HSE06 predicts that the Bi_P defect in wurtzite-derived Mg₂PN₃ (1 out of 8) has a theoretical width of the largest electronic gap close to EF of 3.405 eV and a theoretical energy separation between the highest filled and lowest empty states of 3.405 eV. Measurements on undoped Mg2PN3 (Cmc21) find a band gap of 5.3 eV (powder, N K-edge X-ray emission and absorption spectroscopy).

HSE06 predicts that LaVO₄ (P2₁/c, #14) has a theoretical width of the largest electronic gap close to EF of 5.137 eV and a theoretical energy separation between the highest filled and lowest empty states of 5.137 eV. As measured, LaVO4 (P21/c) has a band gap of 3.5 eV (monoclinic monazite, powder).

r2SCAN gives the B_Si defect in ZrSiO₄ (I4₁/amd, #141) (1 out of 8) a theoretical width of the largest electronic gap close to EF of 4.699 eV and a theoretical energy separation between the highest filled and lowest empty states of 0.295 eV. Experimentally, undoped ZrSiO4 (I41/amd) has a band gap of 7.1 eV (estimate from synchrotron-excited luminescence spectra).

r²SCAN0 predicts that HfPtS₂Se₂ (P3m1, #156) has a theoretical width of the largest electronic gap close to EF of 1.795 eV and a theoretical energy separation between the highest filled and lowest empty states of 1.795 eV.

PBEsol predicts that Al2Te3 (I41md) has a theoretical width of the largest electronic gap close to EF of 1.584 eV and a theoretical energy separation between the highest filled and lowest empty states of 1.584 eV. When Al2Te3 (hexagonal, P63mc) is measured, the band gap is 2.3 eV.

HSE06 gives the V_Te⁰ defect in a sheet of Sn₂S₃Te (36-atom simulation cell) a theoretical width of the largest electronic gap close to EF of 1.098 eV and a theoretical energy separation between the highest filled and lowest empty states of 0.000 eV.

AM05 predicts that a neutral V vacancy in RbVN2 (Fd-3m) (32-atom cell) has a theoretical width of the largest electronic gap close to EF of 1.155 eV and a theoretical energy separation between the highest filled and lowest empty states of 0.000 eV.

PBE0 predicts that the Mn_Ni defect in 2H-BaNiO₃ (P6₃/mmc, #194) (1 out of 12) has a theoretical width of the largest electronic gap close to EF of 4.049 eV, a theoretical energy separation between the highest filled and lowest empty states of 4.049 eV, a net magnetic moment of the simulation cell (spin only) of 3 μB and a maximum atom-resolved spin moment of 2.686 μB.

r2SCAN predicts that a neutral Pb vacancy (site 2 of 6) in Pb6SnS3Se4 (P1) (28-atom cell) has a theoretical width of the largest electronic gap close to EF of 0.747 eV and a theoretical energy separation between the highest filled and lowest empty states of 0.747 eV.

HSE06 predicts that Sr₂ScBiO₆ (P2₁/c, #14) has a theoretical width of the largest electronic gap close to EF of 3.873 eV and a theoretical energy separation between the highest filled and lowest empty states of 3.873 eV.

PBE0 predicts that the Se_O defect in K₂H₆PbO₆ (R3̄, #148) (1 out of 24) has a theoretical width of the largest electronic gap close to EF of 3.255 eV and a theoretical energy separation between the highest filled and lowest empty states of 3.255 eV.

r2SCAN predicts that YTl₂BiS₄ (P2/m, #10) has a theoretical width of the largest electronic gap close to EF of 1.104 eV and a theoretical energy separation between the highest filled and lowest empty states of 1.104 eV.